compound & space group & system & experiment & theory & result \\
\hline
BFe & I4$_1$/amd & - & BFe (Pnma): volume = 8.23 Å³/atom (300 K, diffraction) & DFT-r2SCAN & volume 8.2 Å³/atom \\
O$_5$Sn$_3$V & P2$_1$/c & - & - & r²SCAN+U+rVV10 & formation energy -1.81 eV/atom \\
TiCoNi2Sb4 & P4/mmm & - & - & r²SCAN+rVV10 & formation energy -0.06 eV/atom \\
Cr$_3$Li$_{11}$O$_{18}$Ti$_4$ & C2/m & - & - & r²SCAN+U & shear modulus 80 GPa; Young's modulus 197 GPa \\
B$_4$MgN$_4$ & P$\bar{3}$m1 & - & - & DFT-r2SCAN & density 3.43 g/cm³; energy above competing phases 331 meV/atom; cohesive energy 5.97 eV/atom \\
O$_{18}$Sr$_5$V$_6$ & Cmmm & double counting: following, bands: r2scan, kelvin: 600 & - & r²SCAN+DMFT at 600 K & magnetic ions' share of the states at the poorer edge of the gap by DMFT, taken as 0 if there is no gap or a wide band sets it 0.00 % \\
BLa$_2$N$_3$ & P2$_1$ & - & - & DFT-r2SCAN & formation energy -1.49 eV/atom \\
LiBiO2(OH)2 & P21/c & - & - & r²SCAN+rVV10 & shear modulus 56 GPa; Young's modulus 138 GPa \\